Calculated properties

Compound	Symmetry	System	Method	Remark	Volume [Å³ per atom]	expt.
tetragonal ZnSbPO	P4/nmm	P = 3 GPa	MACE-MPA-0 (machine-learned potential)	-	16.0	-
hexagonal ordered Ge0.5Si0.5C	P-6m2	P = 4 GPa	revPBE+D3(BJ)	-	13.1	-
orthorhombic WGeSi	Amm2	-1% [010] uniaxial strain	AM05	-	13.9	-
AgLiS	Cmcm	-	DFT-LDA	-	17.1	-
orthorhombic Ti8CN3	C222	P = 8 GPa	DFT-LDA	-	11.8	-
rock-salt SnSe	-	-	AM05	-	26.4	volume = 27.27 Å³/atom (diffraction)
Ti2TaNi3Ge3	Amm2	-	GGA-PBE	-	14.1	-
orthorhombic NbPb2ScO6	Amm2	ε_biax = -1% in the (001) plane	r²SCAN	-	13.8	-
monoclinic NiNaTe2	C2/c	-	GGA-PBEsol	-	25.0	-
monoclinic MnLiSeTe	Cm	-3% [100] uniaxial strain	PET-OMat-S (machine-learned potential)	doubtful: it relaxed to a cell whose proportions differ from the given one's by over 8%	26.1	-
defect chalcopyrite In2ZnSe4	-	ε_biax = -2% in the (001) plane	PET-OMAD-S (machine-learned potential)	-	25.9	unstrained In2ZnSe4 (I-4): volume = 26.60 Å³/atom (diffraction)
rock-salt VC	-	-	GGA-PBEsol	-	8.8	volume = 9.14 Å³/atom (diffraction)
cubic In4Ni4Eu3	I-43m	-	GGA-PBEsol	-	21.0	-
La4AgHgCu2Sb8	I-42m	-	GGA-PBE	-	26.4	-
tetragonal Al2ScLaO6	P4/mmm	-	GGA-PBE	-	10.3	-
tetragonal ordered PbS0.5Se0.5	P4/mmm	ε_biax = -2.4% in the (001) plane	SCAN	-	26.6	-